First-principles data

Within DFT-r2SCAN, B1 C1 Ti2 (space group C2/m, #12) is found to have a magnetic moment of 0.0 Bohr magnetons per atom.
Ge1 Nb1 Se1 (space group P4/nmm, #129) was studied in r²SCAN+rVV10, where its average volume per atom equals 19 A^3/atom.
Within DFT-r2SCAN, Sc2TiO5 (space group Cmcm) (no spin) is found to have a computed electronic band gap of 3.6 eV.
V3AuC2 (space group P-3m1) (no spin) was studied in DFT-r2SCAN, where its average volume per atom equals 11 A^3/atom.
the lead hafnium oxide Pb3Hf2O10 (space group Pbcn, #60) (gap: G0W0, wavelength: 589, thickness: 500) was studied in r²SCAN with independent particles and G0W0's gap, at long wavelengths, where its zero-frequency IPA refractive index n(0) equals 2.30 and its static birefringence Δn (IPA) equals 0.030.
La2CoMnO6 (space group P21/c) was studied in DFT-HSE06, where its average volume per atom equals 12 A^3/atom.
ordered In0.25Ga0.75Sb0.75As0.25 (space group Pmn2_1, #31) was studied in r²SCAN+rVV10, where its magnetic moment equals 0.0 Bohr magnetons per atom.
A (110) slab of MgFeIr2 intermetallic (space group Fm-3m, #225) (slab: large) was studied in learned potential, on a structure that it relaxed and DFT didn't, where its machine-learning force field (MLFF) adsorption energy ΔE_ads of N at a geometry relaxed only with the MLFF equals -0.45 eV, its machine-learning force field (MLFF) adsorption energy ΔE_ads of O at a geometry relaxed only with the MLFF equals -0.19 eV and its E_ads(N) − E_ads(O) from an MLIP (MLIP-relaxed structure, no DFT relaxation) equals -0.27 eV.
Na4Ag2FeCl8 (space group I4/mmm) was studied in r²SCAN+rVV10, where its maximum local moment m_max equals 3.56 μ_B, its magnetization equals 0.00 T and its energy of the lowest non-ferromagnetic order relative to the ferromagnetic state equals -1 meV per magnetic atom.
A (001) slab of stannite-type Ag2ZnSnS4 was studied in DFT-r2SCAN (remark: may be polar), where its surface formation energy equals 1.1 J/m^2.
Within HSEsol, the yttrium aluminum oxide Y4Al2O9 (space group P2_1/c, #14) is found to have a formation energy from the elements of -3.6 eV atom⁻¹.
Within r²SCAN+rVV10, AsSeCl (space group P21/c) is found to have an average volume per atom of 28 A^3/atom.
Within DFT-HSE06, the barium yttrium fluoride Ba4Y3F17 (space group R-3, #148) is found to have a computed electronic band gap of 8.6 eV.
Within DFT-r2SCAN, a neutral N monovacancy (v_N) in cobalt vanadium nitride Co3VN4 (space group P-43m, #215) (in the nitrogen-rich limit) is found to have a formation energy of 2.0 eV.
the magnesium nickel oxide MgNi2O3 (space group Fm-3m, #225) was studied in DFT-HSE06, where its computed electronic band gap equals 4.3 eV.
Within DFT-r2SCAN, the hafnium platinum silicide HfPtSi (space group Pnma, #62) is found to have an average volume per atom of 16 A^3/atom. Experiment gives HfPtSi (Pnma) a volume of 15.91 Å³/atom (diffraction).